At the GW (G0W0 from PBE) level, cubic InF<sub>3</sub> (Pm-3m) shows a calculated direct gap E<sub>g</sub>,dir of 8.159 eV. Measurements on InF3 (R-3c) find a band gap of 8.2 eV.

According to DFT-PBE, rhombohedral ordered KTa<sub>0.5</sub>Nb<sub>0.5</sub>O<sub>3</sub> (R3m) (remark: doubtful) has a harmonic mean of the directional hole effective masses of 1.457 mₑ.

At the DFT-HSE06 level, hexagonal Ge2Sb2Te5 (P-3m1) shows a calculated band gap E<sub>g</sub> of 0.4 eV. Measurements on Ge2Sb2Te5 (P-3m1) find an optical gap of 0.5 eV (hexagonal).

According to PET-OMAD-S+D3(BJ) (machine-learned potential), ScInN2 (R-3m) (+3% biaxial strain in the (10-10) plane) has a volume of 12 Å3/atom.

According to MACE-MPA-0+D3(BJ) (machine-learned potential), tetragonal MgLu<sub>2</sub>O<sub>4</sub> (I4/mmm) (P = 1.5 GPa) (remark: without LO-TO splitting) has a maximum zone-center phonon frequency (no LO-TO splitting) of 937 cm⁻¹.

At the DFT-PBEsol level, orthorhombic MnFePtPd (Cmmm) (under biaxial strain of +2% in the (001) plane, other dimensions fixed) shows a net spin moment of 1.8 Bohr magnetons per atom.

At the PBE0@PBE level, h-MgO shows a calculated direct gap E<sub>g</sub>,dir of 5.709 eV. In the lab, MgO (Fm-3m) shows a band gap of 7.8 eV.

According to PET-MAD-S 1.6 (machine-learned potential), trigonal SbGa<sub>4</sub>AlN<sub>6</sub> (P3m1) has a volume of 12 Å3/atom.

According to PET-OMat-S (machine-learned potential), rhombohedral Co<sub>2</sub>Ni<sub>3</sub>Si<sub>10</sub> (R-3m) has a ΔE<sub>f</sub> of -0.4 eV atom⁻¹.

At the SevenNet-l3i5 (machine-learned potential) level, hcp Zn (remark: without LO-TO splitting) shows a maximum zone-center phonon frequency (no LO-TO splitting) of 130 cm⁻¹. Measurements on Zn (P63/mmc) find a highest zone-centre phonon of 152 cm⁻¹ (hcp, 80 K, Γ3+ mode).

According to DFT-PBE, trigonal CdMnSSe (P3m1) (↑↓↑↓ spin stacking of (10-10) planes) has a highest spin magnetic moment among all atomic sites of 4.179 Bohr magnetons and an energy relative to the FM-initialized state of -124.5 meV per Mn atom.

According to GFN1-xTB (tight binding), In5Al3P7As (Cm) (+1.5% biaxial strain in the (001) plane) has a volume of 25 Å3/atom.

At the PET-OMat-S (machine-learned potential) level, hexagonal TiCoGe (P-62m) (-1.2% equibiaxial strain in (11-20)) shows an elastic strain energy of 3.425 meV atom⁻¹ and a half-trace of the in-plane stress tensor (compression negative) of -3.344 GPa.

At the DFT (LDA) level, 1T-SnSe<sub>2</sub> (P-3m1) shows a C44 of 12.03 GPa.

At the DFT-PBEsol level, In2Ga3YN6 (P3m1) (+0.75% biaxial strain in the (0001) plane) shows an a of 3.419 Å, a lattice constant c of 16.49 Å, a theoretical density of 6.085 g/cm3, a nearest-neighbor distance averaged over all atoms of 2.008 Å, a minimum distance from Y to its nearest neighbors of 2.150 Å and a longest Y–neighbour distance in the first coordination sphere of 2.291 Å.

At the DFT-PBEsol level, monoclinic SiWO<sub>5</sub> (Pm) (remark: doubtful) shows a harmonic mean of the directional hole effective masses of 3.613 mₑ.

According to EAM (force field), orthorhombic TiTa (Cmmm) (-1% equibiaxial strain in (010)) has a volume of 18 Å3/atom.

At the DFT-r2SCAN level, Ta2Nb3TiC6 (Pm) shows a minimum distance from Ta to its nearest neighbors of 2.205 Å and a longest Ta–neighbour distance in the first coordination sphere of 2.238 Å.

At the RPBE level, Li2MnF6 (P42/mnm) (-2.4% biaxial strain in the (001) plane, other dimensions held) shows a harmonic mean of the directional hole effective masses of 5.990 mₑ and a highest spin magnetic moment among all atomic sites of 2.636 Bohr magnetons.

According to PET-MAD-S 1.6+D3(BJ) (machine-learned potential), cubic ordered CdTe<sub>0.25</sub>S<sub>0.75</sub> (P-43m) (+2.4% [111] uniaxial strain) has a frequency of the lowest Γ-point optical mode (negative values denote imaginary frequencies) of 42.53 cm⁻¹.

At the LAK level, tetragonal Ba<sub>2</sub>TiSnO<sub>6</sub> (P4/mmm) (remark: doubtful) shows a harmonic mean of the directional hole effective masses of 1.494 mₑ.

According to LAK, a 2D form of ordered GeS<sub>1.5</sub>Se<sub>0.5</sub> (remark: doubtful) has an E<sub>vac</sub> − E<sub>CBM</sub> of 5.5 eV.

According to PET-MAD-S 1.6 (machine-learned potential), rutile MgF<sub>2</sub> (P = 10 GPa) has a volume of 10 Å3/atom. As measured, MgF2 (P42/mnm) at ambient pressure has a volume of 10.87 Å³/atom (diffraction).

According to DFT-PBE, EuGa4 (I4/mmm) (+4.5% biaxial strain in the (001) plane) (remark: doubtful) has an average DOS within approximately ±0.2 eV of the Fermi level of 0.527 states/eV per atom and a spin polarization ratio near the Fermi energy of 39.84 %.